Simulation summary

rock-salt CsF (Fm-3m) was studied in GGA-PBEsol (remark: without LO-TO splitting), where its top zone-centre optical mode equals 115 1/cm. Experiment gives CsF (Fm-3m) a highest zone-centre phonon of 127 cm⁻¹ (film, far-infrared transmission).

Mn2As3O10 (P2_1/m) was studied in PBE+U, where its formation energy equals -1.77 eV per atom.

Within HSE06@PBE, NbLaBa2O6 (C2/m) is found to have a calculated lowest direct band-gap energy E_dir of 5.071 eV.

A two-dimensional crystal of PtZrSe4 was studied in GGA-PBEsol, where its ionization energy equals 5.54 eV.

AlCoLa2O6 (P4/mmm) was studied in r²SCAN (remark: doubtful), where its maximum spin magnetic moment on a single atom equals 0.000 μB.

SnCu2BaSe4 (Ama2) (-1.6% (100) biaxial strain) was studied in GGA-PBE, where its mean atomic volume equals 26.9 A^3/atom. Experiment gives unstrained SnCu2BaSe4 (Ama2) a volume of 26.37 Å³/atom (298 K, diffraction).

HgMgTe2 (R-3m) was studied in GGA-PBEsol, where its average DOS within approximately ±0.4 eV of the Fermi level equals 0.449 states/eV per atom and its energy per atom referenced to the P4/mmm atomic arrangement equals 57.94 meV atom⁻¹.

Within GGA-PBEsol, VZrC2 (R-3m) is found to have an average DOS within approximately ±0.2 eV of the Fermi level of 0.435 states/eV per atom, a mean Fermi velocity ⟨v_F⟩ of 4.067 10⁵ m/s, a ħω_p (directional average) of 4.492 eV, an ω_p (basal plane) of 4.160 eV, a c-axis unscreened plasma energy of 5.091 eV and a product of resistivity and electron mean free path, averaged over directions of 11.29 10⁻¹⁶ Ω m².